Calculated properties

Calculations on rhombohedral Zn₂P₂Se₆ in R3̄, No. 148 with HSE06+D3 yield a net moment of 0.00 μB per atom.
Calculations on monoclinic CuAsO₄ in C2/c, No. 15 with r²SCAN+rVV10 yield a density of 4.31 g/cm³, an energy above competing phases of 79 meV/atom and a cohesive energy of 4.09 eV/atom.
Calculations on MgO: MgO with 2 B and 1 H added, and 3 Mg removed, in charge state −2, structure ce5ae3 with PBEsol yield an energy from the start of -3.52 eV.
Calculations on orthorhombic KYTiO₄ in Pnma, No. 62 with r2SCAN meta-GGA yield an electron self-trapping energy of 0.84 eV, a depth of the self-trapped electron's level of 2.12 eV and a depth of the level of an electron self-trapped on Ti of 2.12 eV.
With r2SCAN meta-GGA, we obtain for tetragonal U₂RuC₂ in I4/mmm, No. 139 a largest atomic moment of 0.90 μB and a size of the spin polarisation at Fermi level of 53 %.
Calculations on Si: silicon with 1 B and 3 O added, and 1 Si removed, in charge state −1, structure df31c0 with PBEsol yield an energy from the start of 0.29 eV.
Calculations on Ra2BaTiO5 in P4mm with r2SCAN meta-GGA yield a calculated band gap of 1.78 eV.
Calculations on tetragonal Mg₂CuIn in P4/mmm, No. 123 with r2SCAN meta-GGA yield a density of 5.01 g/cm³, a cohesive energy of 2.52 eV/atom and a states at Fermi level of 0.329 per eV per atom.
Calculations on monoclinic SnS₂Br₂ in P2₁/c, No. 14 with HSE06+D3 yield an energy of formation of -0.46 eV per atom.
Calculations on triclinic PbThF₈ in P1̄, No. 2 with r2SCAN meta-GGA yield a calculated least direct gap of 3.50 eV.
With r2SCAN meta-GGA, we obtain for the (0001) surface of NaZr4Se5 in R3m (another cut) a surface energy of 0.84 J/m².
With r2SCAN meta-GGA, we obtain for orthorhombic BaNiGa₂(021) in Cmcm, No. 63 (NM calculation) a surface energy of 0.89 J/m².
Calculations on SnClF in P4/nmm with HSE06 hybrid DFT yield a calculated band gap of 3.28 eV.
Calculations on Na5O(OH)3 in Cm with r2SCAN meta-GGA yield a net moment of 0.00 μB per atom.
Calculations on orthorhombic BaPaOsIr(001) in Pmmn, No. 59 with r2SCAN meta-GGA yield a surface energy of 0.17 J/m².
Calculations on trigonal Pb₂Cd(BO₃)₂ in P3̄, No. 147 with HSE06 hybrid DFT yield a calculated least direct gap of 4.42 eV.
Calculations on the pyrazine-bridged coordination polymer [Zn(SiF₆)(C4H4N2)2] strained by −1% with the DFT code (rVV10) yield a free diameter at the neck of 3.44 Å, a binding of CO2 of 57.1 kJ/mol, a binding of C2H2 of 61.2 kJ/mol and a binding of Xe of 46.2 kJ/mol.
Calculations on monoclinic PbZr₃Si₄O₁₆ in Cm, No. 8 with r²SCAN+rVV10 yield a density of 5.32 g/cm³, an energy above competing phases of 24 meV/atom and a cohesive energy of 6.67 eV/atom.
With r2SCAN meta-GGA, we obtain for tetragonal MoGeSi in P4/nmm, No. 129 a calculated band gap of 0.00 eV.
Calculations on monoclinic Rb₃IrF₆ in P2₁/c, No. 14 with r2SCAN meta-GGA yield an energy of formation of -2.50 eV per atom.
Experimentally, CaSi2O5 (C2/c) has a volume of 10.00 Å³/atom (diffraction). With r2SCAN meta-GGA, we obtain for monoclinic CaSi₂O₅ a volume of 10.0 Å³ per atom.
Calculations on C: diamond with 1 N, 2 Si and 1 H added, and 4 C removed, in charge state −1, structure 010ef3 with PBEsol yield an energy from the start of 0.25 eV.
In experiments on SrCu2GeSe4 (Ama2), the density is 5.279 g/cm³ (orthorhombic, single crystal, from X-ray cell). With r²SCAN+rVV10, we obtain for orthorhombic SrCu₂GeSe₄ in Ama2, No. 40 a density of 5.34 g/cm³, an energy above competing phases of 13 meV/atom and a cohesive energy of 3.94 eV/atom.
Calculations on TlBa2TaO6 in Fm-3m with r²SCAN+rVV10 yield a net moment of 0.00 μB per atom.